With PBEsol, we obtain for RhBiSe (space group P213) a computed band-gap energy of 0.25 eV.
With PBEsol, we obtain for Al3InBAs5 (space group R3m) (+1.5% shear strain between [11-20] and [1-100]) (remark: doubtful: the k-mesh, or the interpolation on it, may be too coarse) an energy difference ΔE with respect to the unstrained lattice of 0.367 meV/atom and a τ of 0.450 GPa.
Calculations on UCoSn5 (space group P4/mmm) with PBEsol+SOC (remark: doubtful) yield a net magnetization of 0.00 μB/atom.
With HSE06, we obtain for In2TeSe (space group Fmmm) (-0.75% biaxial strain in the (010) plane) a computed smallest valence-to-conduction band gap at the same k-point of 0.303 eV, an energy difference ΔE with respect to the unstrained lattice of 0.633 meV/atom and a mean biaxial stress (tension positive) of -0.412 GPa.
With r2SCAN, we obtain for AlCoCuMn (space group F-43m) a density ρ of 6.803 g cm⁻³, a mean NN distance of 2.530 Å, a unit cell dimension a of 5.844 Å and an average Cu-site bond length (8 nearest neighbors) of 2.530 Å.
With PBEsol+DMFT, we obtain for NiCoFe5 (space group Cm) a computed band-gap energy of 0.00 eV.
With r²SCAN+rVV10, we obtain for ordered Cd0.2Mg0.8Se0.6Te0.4 (space group Cm) a hole effective mass m_h* harmonically averaged over directions of 0.588 m_e.
With r2SCAN, we obtain for BAl3PSb3 (space group R3m) a density ρ of 4.028 g cm⁻³, a mean NN distance of 2.457 Å, a unit cell dimension a of 4.137 Å, a lattice parameter c of 40.73 Å and an average B-site bond length (4 nearest neighbors) of 2.407 Å.
Calculations on Pd3CoFe2 (space group P2/m) with r²SCAN+rVV10 (remark: doubtful: the run may have ended in a false, metastable or unconverged electronic or spin state) yield an electronic density of states near the Fermi level (within about 0.2 eV) of 0.699 states/eV per atom and a near-E_F spin polarization of -66.15 %.
With PET-MAD-S 1.6 (machine-learned potential), we obtain for PdZrSi (space group Pnma) (+3% biaxial strain in the (001) plane) an energy difference ΔE with respect to the unstrained lattice of 24.62 meV/atom and a mean biaxial stress (tension positive) of 7.777 GPa.
Calculations on AlRuIn2O6 (space group R-3) with MACE-MPA-0 (machine-learned potential) yield an elastic modulus C44 of 53.79 GPa, a Voigt-Reuss-Hill Poisson ratio ν_VRH of 0.321, a v_L (polycrystal) of 5.855 km/s, a transverse elastic wave velocity in the polycrystal of 3.006 km/s and a Debye temperature Θ_D from the average sound velocity of 448.3 K.
With PET-OMAD-S (machine-learned potential), we obtain for ZrPtSe2Te2 (space group P-3m1) (remark: doubtful: it includes the strain energy of another functional's geometry) a formation energy per atom of -0.64 eV/atom.
Calculations on Al12NiCo3Ta8 (space group R-3m) with PBEsol yield a computed band-gap energy of 0.00 eV.
With PBEsol, we obtain for GaYGe (space group P63/mmc) a lowest zone-centre optic mode frequency (negative when imaginary) of -58.91 cm⁻¹.
Calculations on SnMo4V (space group Cmmm) with rev-vdW-DF2 yield a computed band-gap energy of 0.00 eV.
With MACE-MPA-0 (machine-learned potential), we obtain for Fe3Pt2 (space group P-3m1) a formation energy per atom of 0.15 eV/atom.
Calculations on CaNiSnGe2 (space group I4mm) with PBEsol yield a cell volume per atom of 19.7 A^3/atom.
With PBEsol, we obtain for Sc2NiGaO6 (space group R3) a cell volume per atom of 10.3 A^3/atom.
With PET-OMAD-S (machine-learned potential), we obtain for GaCu2PdSc4 (space group R-3m) (+1% biaxial strain in the (11-20) plane) a cell volume per atom of 17.4 A^3/atom.
Calculations on lime (calcium oxide) with r2SCAN yield a hole effective mass m_h* harmonically averaged over directions of 0.881 m_e.
Calculations on ordered Cd0.5Zn0.5PbO2 (space group Imm2) with r2SCAN yield a m_e* of 0.31 m_e.
With r2SCAN, we obtain for CuRh (space group Pm-3m) a formation energy per atom of 0.12 eV/atom.
With LDA, we obtain for CdInSbSe (space group R3m) (remark: doubtful: it includes the strain energy of another functional's geometry) a formation energy per atom of -0.28 eV/atom.
With CHGNet 0.3.0+D3(BJ) (machine-learned potential), we obtain for C20H14F4O4 (space group P-1) (at 2 GPa) (remark: without LO-TO splitting) a highest Γ-point phonon frequency of 3452 cm⁻¹.
With PBEsol, we obtain for ordered Ba0.5Sr0.5Te (space group P4/mmm) a Voigt–Reuss–Hill shear modulus of 19.41 GPa, a Young's modulus (Voigt–Reuss–Hill average) of 48.86 GPa, an elastic modulus C11 of 58.27 GPa, an elastic modulus C12 of 33.35 GPa and an elastic modulus C13 of 9.52 GPa.
With r2SCAN, we obtain for AlCuNi (space group Imma) a formation energy per atom of -0.09 eV/atom.
Calculations on C4H8N2O4 (space group C2/m) with HSE06+D3 yield a unit cell dimension a of 8.013 Å, a lattice constant b of 10.45 Å, a density ρ of 1.479 g cm⁻³, a mean NN distance of 1.125 Å, an interaxial angle β in the conventional cell of 110.1 degrees and a shortest bond length from N to its first coordination sphere of 1.030 Å. In experiments on it, a = 8.205, b = 10.506, c = 4.146 Å (X-ray diffraction, on the paper's own axes).
Calculations on uranium nitride chloride (space group P4/nmm) with PBEsol+SOC (remark: doubtful) yield an electronic density of states near the Fermi level (within about 0.2 eV) of 1.480 states/eV per atom.
With PBEsol, we obtain for ordered Ba0.75Ca0.25S (space group P4/mmm) (on the lattice of Ba3CaSe4) an incompressibility of 29 GPa.
Calculations on MoTa6 (space group I4/mmm) (at 3 GPa) with PBEsol+DMFT yield a max. long-lived d moment (PM state) of 0.097 Bohr magnetons, a largest instantaneous d-shell moment m_inst of 1.722 Bohr magnetons and a quasiparticle mass renormalization of 1.015.
Calculations on Sn2MoSe2Te4 (space group P3m1) with rVV10 yield an electronic density of states near the Fermi level (within about 0.2 eV) of 0.459 states/eV per atom.
Calculations on SnTaNbTe6 (space group Cm) with PBEsol+DMFT yield a max. long-lived d moment (PM state) of 0.121 Bohr magnetons, a largest instantaneous d-shell moment m_inst of 1.736 Bohr magnetons and a quasiparticle mass renormalization of 1.023.